MEAM (force field) gives bcc Co a cell volume per atom of 11.1 Å3/atom. As measured, Co (Fm-3m) has a volume of 11.13 Å³/atom (291 K, diffraction).